DFT results

Task: estimate the HSE06 hybrid DFT result for orthorhombic CrMnSb₂O₈ [Cmmm] ([010]–[100] shear strain: +2.25%) (remark: doubtful: the step to a band edge, which was taken from another method's bands, may not hold here).
Answer: computed band gap 2.0 eV

Task: estimate the DFT-LDA result for rhombohedral lithium nitride LiN₃ [R-3m] ([0001]–[1-100] shear strain: +3.38%).
Answer: energy relative to the unstrained cell -0.967 meV/atom and shear stress -0.837 GPa

Q: What does HSE06 hybrid DFT give for monoclinic lanthanum vanadium oxide La₅V₂O₁₂ [C2/m] (magnetic moments reversed on every other (110) plane)?
A: The net magnetic moment is 0.1 μB/atom.

Q: What does BLYP give for Co4PtPd2Ni3 [P4mm]?
A: The net magnetic moment is 1.0 μB/atom.

Task: estimate the DFT-LDA result for orthorhombic GaAl₅SbAs₅ [Pmm2] ([100]–[010] shear strain: +4.5%).
Answer: computed band gap 0.9 eV

Q: What does GGA-PBEsol give for rhombohedral lanthanum cobalt oxide LaCoO₃ [R-3c] (biaxially strained by +0.5% in the (0001) plane)?
A: The volume is 11 Å³/atom.
In the lab, unstrained LaCoO3 (Pm-3m) shows a volume of 11.15 Å³/atom (diffraction).

Task: estimate the evGW@r2SCAN result for Al6PAs2Sb3 [Cm].
Answer: computed smallest direct gap 1.533 eV

Q: What does GGA-PBEsol give for monoclinic cobalt gallium tin germanide Co₃Ga₂SnGe [C2/c] (spin-restricted)?
A: The density of states within about 0.4 eV of the Fermi level is 0.625 states/eV per atom and the energy relative to the ferromagnetic start is 0.62 meV per Co atom.